- GeHfCSn (space group P3m1): LDA density of states N(E) averaged over approximately EF ± 0.2 eV 0.492 states/eV per atom
- Sn2ZrTiO6 (space group #38), biaxially strained by +0.75% in the (001) plane: r²SCAN volume 13.9 Å3/atom
- Ca2SnZrO6 (space group #225), 15 GPa: rigid-ion Morse (force field) minimum optical phonon frequency ω_min at the Γ point (imaginary modes negative) -254.9 cm-1
- zinc oxide, under uniaxial strain of +0.8% in the [1-100] direction: Tersoff (force field) strain energy per atom 0.298 meV/atom, longitudinal stress in uniaxial tension (+) or compression (−) 0.984 GPa
- LiHfZr2 (space group #25), under uniaxial strain of -1.5% in the [001] direction: PW91 calculated band gap Eg 0.00 eV
- 1T-palladium diselenide (space group #164): PBEsol (remark: doubtful: it includes the strain energy of another functional's geometry) energy relative to the pyrite phase -32.34 meV/atom
- WMo3N4 (space group #2): rev-vdW-DF2 density of states N(E) averaged over approximately EF ± 0.4 eV 0.439 states/eV per atom
- beta-silicon nitride (space group #176), starting from the P63 structure: PBEsol volume 10.5 Å3/atom; vs lab value: volume 10.39 Å³/atom (200 K, diffraction)
- KYZr2O6 (space group #38): PBE directionally averaged hole effective mass (harmonic mean) 1.712 m_e
- cassiterite (tin dioxide): PBE0 calculated min. direct gap 3.083 eV; vs lab value: band gap 3.7 eV (n-type)
- LiAgClBr (space group #123), (100) in-plane biaxial strain of +2.4%, no out-of-plane cell relaxation: PBE (remark: doubtful) minimum optical phonon frequency ω_min at the Γ point (imaginary modes negative) -160.7 cm-1
- Ga3AlP3As (space group #8), under uniaxial strain of +3% in the [010] direction: GFN1-xTB (tight binding) volume 22.7 Å3/atom
- RbLaS2 (space group R-3m), +2.4% biaxial strain in the (10-10) plane, other dimensions held: PET-OMAD-S (machine-learned potential) strain energy per atom 8.415 meV/atom, mean biaxial stress (tension positive) 1.900 GPa
- smithsonite (zinc carbonate) (space group #167): PBE calculated min. direct gap 4.538 eV
- delta′-niobium nitride (space group #194), 20 GPa: vdW-DF-cx volume 10.0 Å3/atom; vs lab value: NbN (P63/mmc) at ambient pressure: volume 10.55 Å³/atom (diffraction)
- Al4P3As (space group #121), biaxially strained by -0.5% in the (001) plane: MACE-MPA-0 (machine-learned potential) strain energy per atom 0.387 meV/atom, mean biaxial stress (tension positive) -0.584 GPa
- zinc aluminum selenide, two-dimensional structure: HSE06@PBE electron affinity (EA) 3.16 eV
- WMoCo6 (space group P-6m2), -1% uniaxial strain along [0001]: PBE a-axis lattice constant 5.115 Å, c 4.046 Å, ρ 11.47 g/cm^3, mean nearest-neighbor separation 2.492 Å, minimum first-shell distance around Mo 2.527 Å, longest Mo–neighbour distance in the first coordination sphere 2.558 Å
- SnSi11 (space group #156): PBEsol a-axis lattice constant 3.900 Å, c 19.19 Å, ρ 2.810 g/cm^3, mean nearest-neighbor separation 2.365 Å
- HfTiB2 (space group #26): PBE density of states N(E) averaged over approximately EF ± 0.2 eV 0.498 states/eV per atom
- Ru2Co2Cu3Al7 (space group #99): PET-OMat-S (machine-learned potential) volume 12.9 Å3/atom
- zinc-blende SiGe (space group F-43m), +2% uniaxial strain along [111]: r²SCAN directionally averaged hole effective mass (harmonic mean) 0.156 m_e, strain energy per atom 4.567 meV/atom, longitudinal stress in uniaxial tension (+) or compression (−) 3.465 GPa
- Cs2PbO3 (space group #36), under uniaxial strain of -1% in the [001] direction: PBE strain energy per atom 0.585 meV/atom, longitudinal stress in uniaxial tension (+) or compression (−) -0.740 GPa
- IrCS4 (space group P21/c), +1.5% uniaxial strain along [100]: PBEsol density of states N(E) averaged over approximately EF ± 0.4 eV 0.140 states/eV per atom, strain energy per atom 1.472 meV/atom, longitudinal stress in uniaxial tension (+) or compression (−) 1.884 GPa
- NdNiO3 (space group #221): SCAN (remark: not the ground state) density of states N(E) averaged over approximately EF ± 0.4 eV 1.065 states/eV per atom, largest single-site spin moment (m_max) 2.740 μ_B; vs lab value: NdNiO3 (perovskite, Pnma): ordered moment 2 μB (for Nd, 0.2 K, large-moment Nd site)
- MgCdSn2O6 (space group R3): HSE06@PBE calculated min. direct gap 3.433 eV
- TiWTaC3 (space group C2/m): r²SCAN (remark: doubtful: it includes the strain energy of another functional's geometry) heat of formation -0.58 eV/atom
- Fe5Ni3 (space group #21), (001) in-plane biaxial strain of +2%, no out-of-plane cell relaxation: LDA density of states N(E) averaged over approximately EF ± 0.2 eV 0.858 states/eV per atom, spin polarisation in the vicinity of the Fermi level -62.97 %, largest single-site spin moment (m_max) 2.735 μ_B
- Ge5Si (space group #156), biaxially strained by +1.5% in the (11-20) plane: PBEsol volume 22.8 Å3/atom
- rock-salt ZrN (space group Fm-3m): LAK bulk elastic modulus 251 GPa; vs lab value: bulk modulus 249 GPa (cubic rocksalt)
- LiV2O4 (space group Fd-3m), -4.5% uniaxial strain along [001]: SCAN magnetic moment per atom 0.43 μB per atom
- ScAlBi2 (space group #166): PBE (remark: without LO-TO splitting) top zone-centre optical mode 178 cm-1